DFT results

Nb3AsP2 in #44; DFT-r2SCAN; D(E) averaged from about 0.4 eV below to about 0.4 eV above E_F: 0.245 states/eV per atom
ReScCaSrO6 in #166, superlattice with a 2 + 2 repeat; AM05; D(E) averaged from about 0.4 eV below to about 0.4 eV above E_F: 0.396 states/eV per atom
PtSe2, sheet; DFT-PBE; CBM depth below vacuum: 4.16 eV
CsAgO in Cmcm; DFT-r2SCAN; density: 4.728 g cm⁻³; mean nearest-neighbour distance: 2.362 angstrom; lattice parameter a: 5.775 angstrom; lattice parameter b: 11.25 angstrom; lattice parameter c: 5.553 angstrom; average distance between Ag and its 2 nearest neighbours: 2.052 angstrom [expt.: CsAgO (KAgO type, I-4): density = 5.26 g/cm³ (X-ray density)]
NbYO4 in #13; DFT-PBEsol; lattice parameter a: 5.090 angstrom; lattice parameter b: 5.395 angstrom; lattice parameter c: 5.281 angstrom; density: 5.662 g cm⁻³; mean nearest-neighbour distance: 1.967 angstrom; lattice angle β of the conventional cell: 96.11 degrees [expt.: NbYO4 (C2/c): density = 5.52 g/cm³]
wurtzite GaN in P63mc; DFT (LDA); electron effective mass m*: 0.16 m_0 [expt.: electron mass = 0.2 m_e (wurtzite, at band edge)]
CdBr2, isolated sheet, parallel-stacked bilayer with Br directly above non-interfacial Br; DFT (LDA); bilayer binding energy: 0.118 J m⁻²
BAlSbAs in #6, superlattice with a 1 + 1 repeat; TPSS (remark: doubtful: it includes the strain energy of another functional's geometry); formation energy: 0.20 eV/atom
MoS2, sheet, two layers, turned 180°, S over Mo; rev-vdW-DF2; CBM depth below vacuum: 4.45 eV
Sn2Ge2S3Se4Te in #156, superlattice with a 2 + 2 repeat; r2SCAN+D3(BJ); mean atomic volume: 23.9 A^3/atom
ordered Hf0.5Zr0.5Cl4 in #3, superlattice with a 1 + 1 repeat; r2SCAN+D3(BJ) (remark: doubtful); electron effective mass m*: 6.06 m_0
Sn2BiLiO6 in #146; DFT (LDA); electron effective mass m*: 0.95 m_0
PdPtTe2Se2 in #10, superlattice with a 1 + 1 repeat; DFT-PBEsol; average distance between Se and its 3 nearest neighbours: 2.533 angstrom; average distance between Te and its 3 nearest neighbours: 2.691 angstrom
Mo4WTa in #67, superlattice with a 2 + 2 repeat; PET-MAD-S 1.6 (machine-learned potential); isotropic shear modulus μ (Hill approximation): 97.14 GPa; polycrystalline Young's modulus (Hill): 247.9 GPa; Poisson's ratio (Voigt–Reuss–Hill average): 0.276; v_L (polycrystal): 4.945 km s⁻¹; polycrystalline transverse sound velocity: 2.750 km s⁻¹; Debye temperature Θ_D from the average sound velocity: 360.9 K
cubic CsCdCl3 in Pm-3m; DFT-PBEsol; mean atomic volume: 28.3 A^3/atom [expt.: volume = 28.12 Å³/atom (diffraction)]
ordered Mg0.5Cd0.5Te in #115; DFT-PBEsol; mean atomic volume: 33.8 A^3/atom